Within r2SCAN meta-GGA, Sr₂Ta₂O₇ (Cmcm) is found to have a volume of 14.0 Å³/atom. In experiments on Sr2Ta2O7 (Cmc21), the volume is 13.84 Å³/atom (diffraction). Mg₄SeTe₃ (R3m) was studied in r2SCAN meta-GGA, where its density equals 3.647 g/cm³, its mean distance to the nearest neighbour equals 2.710 Å, its lattice constant a equals 4.478 Å, its lattice constant c equals 43.97 Å and its mean distance from the Mg site to its 4 nearest neighbours equals 2.746 Å. Within PET-OMat-S (machine-learned potential), K₂Na₂SSe (P4mm) is found to have a bulk modulus of 21 GPa. Ti₂WMoC₄ (P2/m) was studied in r2SCAN meta-GGA, where its lattice constant a equals 5.293 Å, its lattice constant b equals 3.056 Å, its lattice constant c equals 5.336 Å, its density equals 8.636 g/cm³, its mean distance to the nearest neighbour equals 2.160 Å and its β of the conventional cell equals 109.3 °. Within r2SCAN meta-GGA, LiIrS₂ (P3̄m1) is found to have a density of 6.883 g/cm³, a mean distance to the nearest neighbour of 2.459 Å, a lattice constant a of 3.613 Å, a lattice constant c of 5.618 Å and a mean distance from the Li site to its 8 nearest neighbours of 2.687 Å. ZrCdGa₂ (P4/mmm) was studied in DFT (PBEsol), where its elastic constant C33 equals 188.4 GPa, its elastic constant C44 equals 52.36 GPa, its Poisson's ratio (Hill average) equals 0.273, its longitudinal speed of sound in a polycrystal equals 4.738 km/s, its transverse speed of sound in a polycrystal equals 2.646 km/s and its elastic Debye temperature equals 335.9 K. Within DFT (PBEsol), Y3PdZn2 (P4/mmm) is found to have a formation energy of -0.54 eV/atom. AgZnAsO₄ (I4̄) was studied in DFT (PBEsol), where its bulk modulus equals 46 GPa.